## β-silver iodide (space group #186)
GGA-PBEsol results
cell parameter a: 4.559 angstrom
lattice constant c: 7.449 angstrom
density: 5.815 g/cm³
mean nearest-neighbour (NN) spacing: 2.792 angstrom
experimental value: a = 4.58, c = 7.494 Å (wurtzite, 298 K), density = 5.67 g/cm³ (β, wurtzite)

## Ga$_{2}$AlP$_{3}$ (space group #119)
PET-OMAD-S (machine-learned potential) results
enthalpy of formation: -0.46 eV per atom

## ZrMoN$_{2}$ (space group #187)
r²SCAN results
DOS near E$_{F}$ (about ±0.2 eV): 0.350 states/eV per atom
mean magnitude of the group velocity on the Fermi surface: 2.570 10⁵ m/s
directionally averaged bare plasma frequency: 2.783 eV
ω$_{p}$ (basal plane): 3.004 eV
Drude ħω_p (c-axis component): 2.277 eV
(ρλ)_avg over directions: 19.70 10⁻¹⁶ Ω m²

## TaRe (space group #129)
GGA-PBEsol results
e-ph resistivity at 300 K (I ∥ ab): 18.56 uOhm cm
phonon-limited electrical resistivity ρ$_{c}$ at 300 K: 28.70 uOhm cm
electron-phonon coupling parameter: 0.565
mean free path l$_{e}$ of conduction electrons at 300 K: 6.846 nm

## B1 sodium bromide
HSE06@PBE results
calculated energy gap: 5.31 eV
experimental value: band gap = 7.5 eV (rock-salt, approximate)

## TaAgCo$_{2}$ (space group #123)
GGA-PBE results
remark: without LO-TO splitting
ω$_{max}$(Γ): 253 cm⁻¹

## B2 RuAl (space group Pm-3m)
PET-OMat-S (machine-learned potential) results
average volume per atom: 13.6 Å^3/atom
experimental value: volume = 13.39 Å³/atom (diffraction)

## TiSiC$_{2}$ (space group #115), under biaxial strain of -1.6% in the (110) plane
LDA results
calculated energy gap: 0.34 eV

## TiCuAl$_{2}$ (space group #123)
GGA-PBEsol results
minimum optical phonon frequency ω$_{min}$ at the Γ point (imaginary modes negative): 161.7 cm⁻¹
e-ph resistivity at 300 K (I ∥ ab): 13.36 uOhm cm
phonon-limited electrical resistivity ρ$_{c}$ at 300 K: 8.632 uOhm cm
electron-phonon coupling parameter: 0.188
mean free path l$_{e}$ of conduction electrons at 300 K: 12.72 nm

## 2H-silicon carbide, under biaxial strain of +0.8% in the (0001) plane
PBE+D3(BJ) results
strain energy per atom: 2.490 meV per atom
average in-plane stress (tensile positive): 4.703 GPa

## GaAlAs$_{2}$ (space group #156), under 2 GPa pressure
r²SCAN results
average volume per atom: 22.3 Å^3/atom

## antifluorite magnesium stannide
GGA-PBEsol results
G$_{H}$: 29.02 GPa
E$_{VRH}$: 71.49 GPa
elastic stiffness coefficient c$_{11}$: 80.87 GPa
elastic stiffness coefficient c$_{12}$: 26.17 GPa
elastic stiffness coefficient c$_{44}$: 30.19 GPa
max. Γ phonon freq. (computed cell): 286.1 cm⁻¹
experimental value: shear modulus = 34.2 GPa (single crystal, isotropic average of measured single-crystal elastic constants), C11 = 82 GPa, C12 = 20.8 GPa (sound velocities), C44 = 36.6 GPa (300 K)

## VNbCN (space group #160)
GGA-PBEsol results
e-ph resistivity at 300 K (I ∥ ab): 44.62 uOhm cm
phonon-limited electrical resistivity ρ$_{c}$ at 300 K: 76.58 uOhm cm
electron-phonon coupling parameter: 1.043
mean free path l$_{e}$ of conduction electrons at 300 K: 1.886 nm

## MgZnO2 (space group R-3m)
GGA-PBEsol results
remark: without LO-TO splitting
ω$_{max}$(Γ): 535 cm⁻¹

## CuAu-ordered InGaSb2 (space group P-4m2)
r²SCAN results
average volume per atom: 32.0 Å^3/atom

## LaAuGe (space group P63mc), +1.5% biaxial strain in the (0001) plane
r²SCAN results
remark: doubtful
DOS near E$_{F}$ (about ±0.2 eV): 0.115 states/eV per atom

## Au$_{2}$CuAl (space group #119)
AM05 results
DOS near E$_{F}$ (about ±0.2 eV): 0.245 states/eV per atom

## antiperovskite MgCNi$_{3}$
GGA-PBEsol results
average volume per atom: 10.7 Å^3/atom

## Ta$_{3}$Ni (space group #221), at the lattice parameters of Mo$_{3}$Ni
GGA-PBE results
magnetic moment: 0.00 Bohr magnetons per atom

## LuPd2Si2 (space group I4/mmm)
PET-OMAD-S (machine-learned potential) results
elastic stiffness coefficient c$_{44}$: 54.76 GPa
polycrystalline Poisson's ratio ν (Hill average): 0.357
polycrystalline longitudinal sound velocity: 4.586 km s⁻¹
transverse wave speed c$_{T}$ in a polycrystalline solid: 2.161 km s⁻¹
Debye temperature Θ$_{D}$ from the average sound velocity: 285.6 K

## titanium diantimonide (space group #140)
LDA results
calculated energy gap: 0.00 eV

## cubic BAs (space group F-43m), +2.4% uniaxial strain along [001], other dimensions held
HSE06@PBE results
calculated energy gap: 1.66 eV
experimental value: unstrained BAs (zincblende, F-43m): band gap = 1.82 eV

## hcp zinc (space group #194), under biaxial strain of +1.5% in the (11$\bar{2}$0) plane
r²SCAN results
electron-phonon coupling parameter: 0.849
mean free path l$_{e}$ of conduction electrons at 300 K: 9.169 nm
experimental value: unstrained Zn (P63/mmc): electron–phonon coupling constant = 0.38 (by McMillan's formula, from Tc and Debye temperature, mu* = 0.1)

## MoTi2N3 (space group I4/mmm)
r²SCAN results
DOS near E$_{F}$ (about ±0.2 eV): 0.487 states/eV per atom
G$_{H}$: 141.2 GPa
E$_{VRH}$: 368.3 GPa
elastic stiffness coefficient c$_{11}$: 514.2 GPa
elastic stiffness coefficient c$_{12}$: 289.7 GPa
elastic stiffness coefficient c$_{13}$: 143.6 GPa